| Formula | Space group | System | Method | Remark | Result | expt. |
|---|---|---|---|---|---|---|
| ordered Ge1.5Si1.5N4 | P-6 | +1.5% biaxial strain in (0001), no Poisson relaxation | HSE06@PBE | - | calculated band gap 4.09 eV | - |
| PtCo5Ti4 | P4/mmm | (001) biaxial strain, ε = +1% | DFT-PBE | - | calculated band gap 0.00 eV | - |
| FeTiBi2O6 | Amm2 | -4.5% biaxial strain in (001), no Poisson relaxation | MACE-MPA-0 (machine-learned potential) | - | E_strain 39.27 meV per atom; average in-plane normal stress (+ tensile, − compressive) -9.101 GPa | - |
| In3PSb2 | I4/mmm | ε = +1.6% along [100], all other strain components zero | DFT-r2SCAN | - | density of states N(E) averaged over approximately EF ± 0.2 eV 0.566 states/eV per atom; E_strain 1.926 meV per atom; uniaxial stress σ (positive in tension) 1.407 GPa | - |
| LiCs2SbBr6 | P4/mmm | - | SevenNet-0 (machine-learned potential) | - | bulk modulus B 17 GPa | - |
| In2NAs | Pmn21 | (001) biaxial strain, ε = +2.4% | MACE-MPA-0 (machine-learned potential) | without LO-TO splitting | highest-frequency Γ mode without LO–TO splitting 454 1/cm | - |
| ordered ZnS0.5Se0.5 | P3m1 | P3m1 ordering, 38% unlike pairs | PET-OMat-S (machine-learned potential) | - | atomic volume 21.9 Å³ per atom | - |
| ordered PdSi0.5Ge0.5 | P21 | uniaxial strain ε = -2% along [010] | DFT-PBE | - | density of states N(E) averaged over approximately EF ± 0.2 eV 0.302 states/eV per atom; E_strain 2.562 meV per atom; uniaxial stress σ (positive in tension) -2.701 GPa | - |
| Si5C3 | P-43m | (001) biaxial strain, ε = -1.5% | DFT-PBE | without LO-TO splitting | highest-frequency Γ mode without LO–TO splitting 690 1/cm | - |
| Al2LuLaO6 | I-42m | uniaxial strain ε = -1% along [110] | DFT-PBE | - | atomic volume 10.6 Å³ per atom | - |
| ordered Ga0.2Al0.8P | Cm | (001) biaxial strain, ε = +2% | PET-OMAD-S+D3(BJ) (machine-learned potential) | - | atomic volume 20.3 Å³ per atom | - |
| Co5AuSn2 | Amm2 | - | PET-OMat-S (machine-learned potential) | - | shear modulus (VRH average) 42.73 GPa; E_VRH 116.2 GPa | - |
| VAlO4 | I-4m2 | (100) biaxial strain, ε = +0.5% | DFT-PBEsol | - | calculated lowest direct bandgap 0.709 eV | - |
| TaTiSi4 | F222 | (010) biaxial strain, ε = -2% | PET-OMat-S (machine-learned potential) | - | atomic volume 14.0 Å³ per atom | - |
| NiIrSr2O6 | I4/m | - | MACE-MPA-0 (machine-learned potential) | - | atomic volume 12.7 Å³ per atom | - |
| RuTa | P4/mmm | - | MACE-MPA-0 (machine-learned potential) | - | atomic volume 16.0 Å³ per atom | volume = 15.79 Å³/atom (diffraction) |
| SnCd2Ag4Mg | R-3m | - | DFT-PBE | - | atomic volume 20.0 Å³ per atom | - |
| BiSbSeTe2 | - | two-dimensional structure, biaxially strained in plane by +1% | RPBE | doubtful | VBM depth below vacuum 5.24 eV | - |
| ordered SnS0.25Se0.25Te0.5 | Pm | (001) biaxial strain, ε = -0.8% | DFT-HSE06 | - | calculated band gap 1.06 eV | - |
| GdCo2Ge2 | I4/mmm | - | DFT-PBEsol | doubtful | net magnetic moment μ 1.41 μB/atom | - |
| ordered NiGe0.125Si0.875 | R3 | - | DFT-PBEsol | - | heat of formation -0.46 eV/atom | - |
| PbZnCo4 | P-6m2 | - | DFT-PBEsol | doubtful: it includes the strain energy of another functional's geometry | heat of formation 0.45 eV/atom | - |
| AlBi2ScO6 | P-6m2 | - | DFT (LDA) | - | shear modulus (VRH average) 51.93 GPa; E_VRH 140.8 GPa; stiffness matrix element C11 204.1 GPa; stiffness matrix element C12 139.0 GPa; stiffness matrix element C13 134.1 GPa | - |
| ordered HfTa0.5Nb0.5N2 | P-6m2 | P-6m2 ordering, 40% unlike pairs | DFT-r2SCAN | - | atomic volume 11.0 Å³ per atom | - |
| ordered K0.5Na0.5TaS3 | P4/mmm | - | DFT-PBEsol | without LO-TO splitting | highest-frequency Γ mode without LO–TO splitting 440 1/cm | - |
| high-temperature clinoenstatite (MgSiO3) | - | uniaxial strain ε = -2% along [010] | DFT-PBEsol | - | conduction-band effective mass 0.43 m₀ | - |
| ordered Sn0.5Si0.5C | P63mc | ε = -1.5% along [0001], all other strain components zero | DFT (LDA) | - | calculated lowest direct bandgap 2.301 eV | - |
| SnTiBa2O6 | P4/mmm | (001) biaxial strain, ε = +1% | DFT-r2SCAN | - | E_strain 2.422 meV per atom; average in-plane normal stress (+ tensile, − compressive) 3.170 GPa | - |
| ordered Y3Sc0.5In0.5N4 | C2/m | (001) biaxial strain, ε = -1% | DFT-PBEsol | - | conduction-band effective mass 0.24 m₀ | - |
| Al4TaTi | Amm2 | (010) biaxial strain, ε = -2% | PET-OMAD-S (machine-learned potential) | - | atomic volume 15.3 Å³ per atom | - |
| ordered In0.5Ga0.5Se0.75Te0.25 | - | two-dimensional structure | WC | doubtful | electron affinity (EA) 3.92 eV | - |
| GeYGa3Te7 | P3m1 | - | rVV10 | - | heat of formation -0.37 eV/atom | - |